Simulation summary

## rhombohedral SbCrO$_3$ (space group R3c)
GGA-PBEsol results
enthalpy of formation: -1.56 eV atom⁻¹

## cubic Y$_2$CuAu (space group Fm$\bar{3}$m)
GGA-PBEsol results
remark: without LO-TO splitting
highest Γ-point phonon frequency: 164 1/cm

## tetragonal CdSn$_4$S$_5$ (space group I4)
GGA-PBEsol results
average volume per atom: 23.0 Å³/atom

## tetragonal Cs$_2$GeF$_2$Cl$_4$ (space group I4/mmm), at 1 GPa
optB88-vdW results
calculated E$_g$: 2.01 eV

## monoclinic InGaNAs (space group Pm)
r²SCAN results
enthalpy of formation: -0.06 eV atom⁻¹

## cubic Ge$_7$Si (space group P$\bar{4}$3m)
HSE results
calculated smallest direct gap: 1.177 eV

## orthorhombic caesium metaphosphate (space group Immm)
r²SCAN+D3(BJ) results
calculated E$_g$: 5.52 eV

## K2NiF4-type Ba$_2$ZrO$_4$
GGA-PBEsol results
average volume per atom: 16.6 Å³/atom
experiment: volume = 17.16 Å³/atom (diffraction)

## monoclinic Bi$_4$Se$_4$Br$_3$Cl (space group Cm)
r²SCAN+D3(BJ) results
hole effective mass (harmonic mean over directions): 1.004 m_e

## orthorhombic TiNbFe (space group Imma)
r²SCAN results
average volume per atom: 15.3 Å³/atom

## monoclinic CsKIn$_2$O$_2$ (space group Cm)
r²SCAN results
electron effective mass: 0.51 m_e

## monoclinic Sn$_2$PtS$_3$Se$_3$ (space group Cm)
rVV10 results
bulk modulus B: 40 GPa

## tetragonal FePdPt$_2$ (space group P4/mmm), +0.75% uniaxial strain along [110]
GGA-PBEsol results
magnetization M: 1.06 Bohr magnetons per atom

## tetragonal NbPd$_4$ (space group I4/m), -1.5% biaxial strain in the (001) plane, other dimensions held
GGA-PBEsol results
minimum optical phonon frequency ω$_{min}$ at the Γ point (imaginary modes negative): 148.4 1/cm

## monoclinic Sc$_2$Ru$_3$Sn (space group C2/m)
r²SCAN results
average volume per atom: 16.2 Å³/atom

## rhombohedral NbMo$_2$CrO$_6$ (space group R3), on the lattice of VMo2CrO6
GGA-PBEsol results
remark: doubtful: two programs disagree under PBEsol
highest spin moment of any atom: 0.444 μ_B

## tetragonal LaY$_4$ (space group I4/m)
GGA-PBEsol results
remark: without LO-TO splitting
highest Γ-point phonon frequency: 129 1/cm

## C11b Cr$_2$Al, +1% uniaxial strain along [100]
r²SCAN results
remark: without LO-TO splitting
highest Γ-point phonon frequency: 401 1/cm

## CrPt5 (space group P4/mmm)
HSE results
calculated E$_g$: 0.00 eV

## tetragonal MgAgP (space group P4/nmm)
r²SCAN results
enthalpy of formation: -0.33 eV atom⁻¹

## orthorhombic In$_4$PAs$_3$ (space group Amm2)
GGA-PBEsol results
minimum optical phonon frequency ω$_{min}$ at the Γ point (imaginary modes negative): 41.37 1/cm
κ$_l$,avg (300 K): 23.15 W m⁻¹ K⁻¹
isotopically pure lattice thermal conductivity κ$_{pure}$ at 300 K, averaged over x, y and z: 23.19 W m⁻¹ K⁻¹

## rhombohedral Mg$_2$Hg$_3$Se$_3$Te$_2$ (space group R3m), -1.5% biaxial strain in the (0001) plane
r²SCAN results
remark: without LO-TO splitting
highest Γ-point phonon frequency: 312 1/cm

## trigonal KSnAs (space group P3m1)
PET-MAD-S 1.6 (machine-learned potential) results
Voigt–Reuss–Hill shear modulus: 16.12 GPa
aggregate Young's modulus Y (VRH): 40.68 GPa
elastic stiffness c11: 57.94 GPa
elastic stiffness c12: 15.28 GPa
elastic stiffness c13: 17.64 GPa
elastic stiffness c33: 41.70 GPa

## Ga3B2As4Sb (space group R3m)
GGA-PBEsol results
elastic stiffness c44: 48.29 GPa
Poisson's ratio (Voigt–Reuss–Hill average): 0.232
empirically predicted hardness H$_V$: 8.121 GPa
polycrystalline P-wave velocity: 5.313 km/s
polycrystalline shear wave velocity: 3.138 km/s
θ$_D$ from the mean sound velocity: 382.4 K